DFT results

Experiment gives Ti (P63/mmc) a plasma energy of 2.52 eV (Drude fit by eye to infrared optical constants). With MS-B86bl, we obtain for hexagonal close-packed Ti a N(E) within ~0.4 eV of E_F of 1.206 states/eV per atom, a direction-averaged Drude plasma frequency of 3.852 eV, an ω_p (basal plane) of 3.749 eV, a ħω_p,c of 4.050 eV, a direction-averaged resistivity scaling figure of merit (ρ_0λ) of 12.00 10⁻¹⁶ Ω m² and a resistivity–mean free path product in the basal plane of 13.28 10⁻¹⁶ Ω m².
With SevenNet-0 (machine-learned potential), we obtain for monoclinic Sn3ScC3N (space group Pm) (on the lattice of GaSn3C3N) (remark: without LO-TO splitting) an ω_max(Γ) of 731 1/cm.
With revTPSS, we obtain for SnSbO2I (space group I4mm) (remark: doubtful) a hole conductivity effective mass (directional harmonic mean) of 1.027 m_0.
With r2SCAN, we obtain for Ba3In4O9 (space group R-3) a formation energy from the elements of -2.2 eV atom⁻¹.